monoclinic Ac1 Ba2 I2 La1 O4 in No. 6, Amm2 chemical order, 76% hetero-pairs; MS0; computed band gap 4.13 eV
trigonal In3 Ni4 Sb1 Sn2 in No. 156, biaxially strained by -1.2% in the (0001) plane; WC; computed band gap 0.00 eV
orthorhombic Nb1 Pd2 in No. 71; r2SCAN-L; computed band gap 0.00 eV
tetragonal Fe1 Rh5 in No. 123; HSE06; computed band gap 0.00 eV
tetragonal Ag2 Fe1 Ni1 in No. 99, cell parameters taken from FeNiCu2; optPBE-vdW; computed band gap 0.00 eV
monoclinic Nb2 Pd1 Se4 in No. 12, cell parameters taken from Nb2PdTe4; PBEsol; computed band gap 0.00 eV
PtNbMoS6 in P3m1; HSE06; computed band gap 0.00 eV
monoclinic Al1 Ga1 In2 P3 Sb1 in No. 6, biaxially strained by -0.8% in the (001) plane; B3LYP; computed band gap 1.52 eV
monoclinic H4 Pb1 in No. 15, under an applied pressure of 2 GPa; HSE06+D3(BJ); computed band gap 4.40 eV
chalcopyrite silver aluminium diselenide in No. 122; HSE06; computed band gap 2.26 eV; vs measured: band gap 2.5 eV
Hf2TiO5 in Cmc21, at 2 GPa; r2SCAN; computed band gap 0.42 eV
orthorhombic copper(I) dicyanamide in No. 63, uniaxial [001] strain of +2%; rev-vdW-DF2; computed band gap 2.04 eV
C16H24Cl4CuN2 in C2; HSE06+D3; computed band gap 2.97 eV; vs measured: optical gap 2.53 eV (ligand-to-metal charge-transfer edge)
alpha-PbO2-type tin(IV) oxide; HSE06; computed band gap 3.08 eV; vs measured: SnO2 (Pbcn): band gap 3.74 eV (film, optical transmission)
orthorhombic Cl5 K1 Na4 in No. 71; PBEsol; computed band gap 4.90 eV
monoclinic Ag4 Cu10 Ni1 Pt1 in No. 6, uniaxial [001] strain of -1.5%; HSE06; computed band gap 0.00 eV